DFT results

HSE06 gives monoclinic IrSb₂ [#14] a computed energy band gap of 0.75 eV. As measured, it has a band gap of 0.98 eV (polycrystal, from high-temperature transport measurements).
rVV10 gives nickel at the tungsten position (Ni_W) in 2H-tungsten ditelluride (1-in-8 replacement) (remark: doubtful: the moment doesn't fit the electron count, so bands are partly filled on this k-mesh) a M_tot per cell of 0.955 μ_B and a maximum site-projected spin moment of 0.303 μ_B.
LDA predicts that monoclinic Ta₄Se₉S₃ [#6] (remark: doubtful: it includes the strain energy of another functional's geometry) has a formation enthalpy of -0.78 eV per atom.
r²SCAN predicts that the (100) facet of tetragonal SrIr₂Si₂ [#139] (thickness t = 16.4 Å) has a surface energy of 1.72 J/m^2.